DFT results

formula; symmetry; case; functional; remark; result; measured
Y₂ZrScP₂; Immm; -; LDA; -; mean atomic volume 19.6 Å³ per atom; -
WSi₂C₃; Imm2; -; GGA-PBEsol; -; wavenumber of the lowest-lying optical phonon at the Brillouin zone centre (negative if imaginary) 168.5 cm^-1; -
ZrCuIn₂; P4/mmm; -; HSE; -; Debye temperature derived from elastic moduli 327.1 K; -
InAl2P3; I-4m2; -1% biaxial strain in the (001) plane; GFN1-xTB (tight binding); -; mean atomic volume 22.9 Å³ per atom; -
ordered YScSe₁.₅S₀.₅; Pm; (001)-plane biaxial strain: -1%; GGA-PBEsol; -; "average DOS within approximately ±0.2 eV of the Fermi level 0.260 states/eV per atom; strain energy Es 1.894 meV atom⁻¹; average in-plane stress (tensile positive) -1.452 GPa"; -
Ti₆W₃Ni₂Pd; Immm; -; r²SCAN; -; average distance from Pd to its 8 nearest neighbors 2.710 Å; -
V₄CrFe; P4/mmm; -; HSEsol; -; calculated Eg 0.00 eV; -
Co₂AlGe₂; P3̄m1; -; HSE; -; wavenumber of the lowest-lying optical phonon at the Brillouin zone centre (negative if imaginary) 158.0 cm^-1; -
CaPtAl3; I4mm; -; GGA-PBEsol; -; "wavenumber of the lowest-lying optical phonon at the Brillouin zone centre (negative if imaginary) 110.3 cm^-1; basal-plane resistivity due to electron-phonon scattering at room temperature 12.61 μΩ cm; c-axis electron-phonon resistivity at room temperature 12.37 μΩ cm; electron-phonon coupling constant λ 0.376; 300 K electron mean free path 9.846 nm"; -
SnPtS₃Te; P3m1; -; rVV10; -; wavenumber of the lowest-lying optical phonon at the Brillouin zone centre (negative if imaginary) 19.00 cm^-1; -
Bi2SO6; C2/c; -; RS-DDH; -; calculated Eg 4.44 eV; -
NbPdAl; P63/mmc; on the lattice of NbPdGa; r²SCAN; -; ρ(300 K) 49.5 μΩ cm; -
SrS; R3m; -; PBE0; -; calculated Eg 4.24 eV; SrS (Fm-3m): band gap 4.1 eV
InGa₅PBi₅; P3m1; -; PET-MAD-S 1.6 (machine-learned potential); -; compression modulus 43 GPa; -
Pb₃CdSe₂Te₂; R3̄m; -; r2SCAN+rVV10; -; heat of formation -0.55 eV per atom; -
AgPtAs; F-43m; -; GGA-PBEsol; -; calculated Eg 0.00 eV; -
MgB2Se3S; Cm; -; r²SCAN; -; "average distance from S to its 2 nearest neighbors 1.924 Å; average distance from Se to its 2 nearest neighbors 2.074 Å"; -
Ti₄InN₂S; P6̄m2; -; r²SCAN; -; average DOS within approximately ±0.2 eV of the Fermi level 0.520 states/eV per atom; -
ordered In₀.₅Ga₀.₂₅Al₀.₂₅As; I4̄; -; PET-OMat-S+D3(BJ) (machine-learned potential); -; mean atomic volume 25.5 Å³ per atom; -
Hf2TiS5Se; Cm; +3% uniaxial strain along [100]; PET-OMAD-S+D3(BJ) (machine-learned potential); -; mean atomic volume 19.9 Å³ per atom; -
Cu2MnSiSe4; I-42m; on the lattice of Cu2CdSiSe4; GGA-PBEsol; without LO-TO splitting; highest optical phonon frequency at Γ 372 cm^-1; -
ordered Sc₂Hf₀.₅Zr₀.₅In; I4/mmm; -; MS-B86bl; -; mean atomic volume 23.2 Å³ per atom; -
Cu2InGaSe4; I-4; -; r2SCAN0; -; calculated Eg^dir 3.264 eV; -
ordered Ni₂Sn₀.₅Si₀.₅O₄; F4̄3m; -; rigid-ion Morse (force field); without LO-TO splitting; highest optical phonon frequency at Γ 917 cm^-1; -